First-principles data

[DFT-HSE06] Ga7AlO12 [P-1], (010) surface, ending in O over Ga, O and Ga, from the bulk band edges: electron affinity (EA) = 4.28 eV
[DFT-HSE06] tetragonal AlCo2SbTa2(101) [I-42d, tetragonal], Co termination above TaSb, Co and TaAl, from the bulk band edges: electron affinity (EA) = 3.38 eV
[DFT-HSE06] FeB2 [Pnma], (010) surface, ending in B over Fe, from the bulk band edges: electron affinity (EA) = 4.90 eV
[r2SCAN+rVV10] orthorhombic AlBa2InSe5(010) [Cmc21, orthorhombic], In termination above Se, from the bulk band edges: electron affinity (EA) = 4.32 eV
[DFT-HSE06] orthorhombic tungsten trioxide (WO3) [P212121, orthorhombic], (010)-oriented surface, a half layer of WO termination above O, from the bulk band edges: electron affinity (EA) = 6.44 eV; vs measured: WO3 (P21/c): electron affinity = 6.4 eV
[r2SCAN+rVV10] hexagonal ordered W0.75Mo0.25S2(0001) [P-6m2, hexagonal], S termination above Mo, from the bulk band edges: electron affinity (EA) = 4.40 eV
[DFT-r2SCAN] monoclinic yttrium oxyfluoride (YOF) [P21/c, monoclinic], (100)-oriented surface, F termination above Y, from the bulk band edges: electron affinity (EA) = 1.62 eV
[r2SCAN+rVV10] tetragonal Al2BiSb(101) [I-42d, tetragonal], a half layer of Bi termination above Al, from the bulk band edges: electron affinity (EA) = 3.45 eV
[DFT-HSE06] rhombohedral BaCa6O17P4(11-20) [R-3m, rhombohedral], 2 Ca termination above 4 O, from the bulk band edges: electron affinity (EA) = -1.02 eV
[DFT-r2SCAN] B1 zinc oxide(210), ZnO termination above ZnO, from the bulk band edges: electron affinity (EA) = 3.83 eV; vs measured: ZnO (P63mc): electron affinity = 4.35 eV (approximate)
[DFT-HSE06] rhombohedral HoRbSe2(10-14) [R-3m, rhombohedral], Se termination above RbHo, from the bulk band edges (remark: 4f levels left out): electron affinity (EA) = 2.27 eV
[DFT-HSE06] tetragonal As4In2MgSn(101) [I-42m, tetragonal], a half layer of Mg termination above As, from the bulk band edges: electron affinity (EA) = 4.24 eV
[DFT-HSE06] triclinic BaCu2S3SeSn(110) [P1, triclinic], S termination above S and Cu, from the bulk band edges: electron affinity (EA) = 3.95 eV
[DFT-HSE06] C12H12BIN8Pb [P-1], (010) surface, ending in I over N, from the bulk band edges: electron affinity (EA) = 1.88 eV
[r2SCAN+rVV10] triclinic C18H12CuKN2O2(011) [P-1, triclinic], H (out of COH) termination above H (out of CH2), C (out of CuC2NH), CH (out of C4H), C (out of CH2), N, 2 H (out of CH2), 3 C (out of C4H), CuCNH (out of CuC2NH), CH (out of CH2), C, 2 C, CO (out of COH) and C2H, from the bulk band edges: electron affinity (EA) = 2.36 eV
[DFT-r2SCAN] monoclinic Ba3N7P3(100) [P2/c, monoclinic], a half layer of Ba termination above N, from the bulk band edges: electron affinity (EA) = -0.46 eV
[r2SCAN+rVV10] SrGa2Se4 [Cccm], (010) surface, ending in half a plane of Sr over Se, from the bulk band edges: electron affinity (EA) = 2.22 eV
[DFT-HSE06] monoclinic dithallium tritelluride (Tl2Te3) [C2/c, monoclinic], (10-1)-oriented surface, Te termination above Tl, from the bulk band edges: electron affinity (EA) = 3.94 eV
[DFT-r2SCAN] BaTi4(PO4)6 [R-3], (10-11) surface, ending in O over O, PO2 and Ti, from the bulk band edges: electron affinity (EA) = 6.90 eV
[r2SCAN+rVV10] tetragonal AlGa2Sb3(100) [I-4m2, tetragonal], AlGa2Sb3 termination above AlGa2Sb3, from the bulk band edges: electron affinity (EA) = 3.95 eV
[DFT-HSE06] monoclinic Ba3CaO9Sb2(100) [C2/c, monoclinic], 2 O termination above O, from the bulk band edges: electron affinity (EA) = 1.95 eV
[DFT-HSE06] orthorhombic MgNb2O4(011) [Pbcm, orthorhombic], a half layer of Nb termination above 2 O, MgNb, 2 O and Nb, from the bulk band edges: electron affinity (EA) = 2.03 eV
[r2SCAN+rVV10] orthorhombic ordered MgSe0.75S0.25(010) [Pmn21, orthorhombic], Mg2SeS termination above Mg2Se2, from the bulk band edges: electron affinity (EA) = 3.11 eV
[DFT-HSE06] RbYbO2 [R-3m], (10-14) surface, ending in O over RbYb, from the bulk band edges: electron affinity (EA) = -0.25 eV
[r2SCAN+U] triclinic AsBiMnO5(100) [P-1, triclinic], BiO termination above O, from the bulk band edges: electron affinity (EA) = 2.29 eV
[DFT-HSE06] tetragonal germanium monosulfide (GeS) [P4/nmm, tetragonal], (101)-oriented surface, S termination above Ge, from the bulk band edges: electron affinity (EA) = 3.95 eV; vs measured: GeS (Pnma): electron affinity = 4.11 eV (photoemission ionisation energy minus band gap)
[DFT-r2SCAN] orthorhombic As2GaLiNa2(110) [Cmce, orthorhombic], Na termination above As and Li, from the bulk band edges: electron affinity (EA) = 2.78 eV
[DFT-r2SCAN] Gd(SO4)(OH) [P21/c], (10-2) surface, ending in O over O and H, from the bulk band edges: electron affinity (EA) = 3.17 eV
[DFT-r2SCAN] tetragonal Cu4P8Si(100) [I41/a, tetragonal], P termination above Cu, from the bulk band edges: electron affinity (EA) = 3.69 eV
[r2SCAN+rVV10] niobium trisulfide-I(100) [P-1, triclinic], S termination above S and Nb, from the bulk band edges: electron affinity (EA) = 4.30 eV
[DFT-HSE06] cubic Cu7LaO12(100) [Im-3, cubic], LaCu3O4 termination above 2 O, from the bulk band edges: electron affinity (EA) = 4.08 eV
[DFT-r2SCAN] Ca3Ge2As4 [P21/c], (100) surface, ending in Ca (out of CaGe) over half a plane of As, As, Ge (out of CaGe) and 2 Ca, from the bulk band edges: electron affinity (EA) = 2.39 eV